intermetallic NiCo2AgAl2 (space group P-4m2), on the lattice of NiCo2CuAl2 | GGA-PBEsol | calculated band gap 0.0 eV
YAl3O6 (space group R3) | GGA-PBEsol | calculated band gap 5.0 eV
ordered Ta0.5Nb0.5As0.5P0.5 (space group Imm2), at 5 GPa | GGA-PBE | density of states within about 0.2 eV of the Fermi energy 0.164 states/eV per atom
ZIS (space group I-4) | GGA-PBEsol | calculated minimum direct band gap 1.507 eV [experiment: ZnIn2S4 (hexagonal, P63mc): band gap = 2.4 eV (powder, UV-vis diffuse reflectance)]
IGZO (space group R3m), +1.5% uniaxial strain along [1-100] | PET-OMat-S (machine-learned potential) | volume 12 Å³ per atom
barium copper selenide Ba2CuSe3 (space group P-6), at 1.5 GPa | GGA-PBEsol | volume 36 Å³ per atom
iridium cobalt silicide IrCo3Si8 (space group R-3m), at 4 GPa | GGA-PBEsol | volume 13 Å³ per atom
Li2TaNbO6 (space group R3), -1.5% biaxial strain in the (0001) plane | GGA-PBE | cell parameter a 5.171 Å | c 14.52 Å | calculated density 5.685 g/cm³ | average nearest-neighbour interatomic distance 1.946 Å | shortest Li–neighbor distance in the first coordination shell 2.103 Å | maximum distance from Li to its first-shell neighbors 2.310 Å
GeO7SnY2 (space group Cm) | GGA-PBE | shortest Ge–neighbor distance in the first coordination shell 1.752 Å | maximum distance from Ge to its first-shell neighbors 1.822 Å
VMnNi6 (space group Pmm2), +4.5% shear strain between [010] and [100] | GGA-PBEsol | density of states within about 0.2 eV of the Fermi energy 0.859 states/eV per atom | spin polarization near EF 7.18 % | maximum site-projected spin moment 2.854 μ_B | strain energy 4.761 meV/atom | shear stress 3.114 GPa
SnReS2Se2 (space group P3m1) | PBE+D3(BJ) | density of states within about 0.4 eV of the Fermi energy 0.468 states/eV per atom
zinc platinum oxide ZnPtO3 (space group Cmcm), at 4 GPa | r²SCAN | electron band mass 0.84 m0